Computed values

Formula  Space group  Case  measured  Theory  Remark  Result
KYHf2O6  Amm2, No. 38  -  -  MACE-MPA-0 (machine-learned potential)  -  lowest optical phonon at the zone centre (negative if imaginary) -51.23 cm⁻¹
PbGeCO  P3m1, No. 156  -  -  PBE+D3(BJ)  -  volume 16.1 Å³/atom
SnO2  Fd-3m, No. 227  -  SnO2 (P42/mnm): volume = 11.91 Å³/atom (diffraction)  DFT (PBE)  -  volume 30.5 Å³/atom
ordered In0.75Ga0.25P0.25Sb0.75  Pmm2, No. 25  +2.25% (001) biaxial strain, out-of-plane dimension fixed  -  DFT (PBEsol)  without LO-TO splitting  top optical phonon 261 cm-1